{"formula": "Ba2Ti2N3F3", "sg": "Cm", "case": "+1.6% biaxial strain in the (010) plane", "xc": "DFT-PBE", "V/N [Å³/atom]": 15.5}
{"formula": "Rb2N2O3Se2S", "sg": "Pm, monoclinic", "case": "-0.8% (001) biaxial strain", "xc": "MACE-MPA-0+D3(BJ) (machine-learned potential)", "V/N [Å³/atom]": 23.5}
{"formula": "calcium sulphate", "sg": "F-43m, cubic", "experiment": "CaSO4 (Cmcm): volume 12.73 Å³/atom (diffraction)", "xc": "DFT-r2SCAN", "V/N [Å³/atom]": 25.4}
{"formula": "Ti2V2CN", "sg": "I-4m2, tetragonal", "xc": "DFT-PBEsol", "V/N [Å³/atom]": 11.7}
{"formula": "CuCr2S2Te2", "sg": "Cm", "case": "-1.5% biaxial strain in the (100) plane", "xc": "MACE-MPA-0 (machine-learned potential)", "V/N [Å³/atom]": 20.6}
{"formula": "Ca2TiSnO6", "sg": "Pmm2, orthorhombic", "xc": "SevenNet-l3i5 (machine-learned potential)", "V/N [Å³/atom]": 13.0}
{"formula": "HfTiO4", "sg": "P-421m", "case": "-1.2% biaxial strain in the (001) plane", "xc": "DFT-PBEsol", "V/N [Å³/atom]": 11.2}
{"formula": "EuPbTe2", "sg": "R-3m, rhombohedral", "case": "uniaxial strain ε = -0.8% along [0001]", "xc": "DFT-PBE", "V/N [Å³/atom]": 35.5}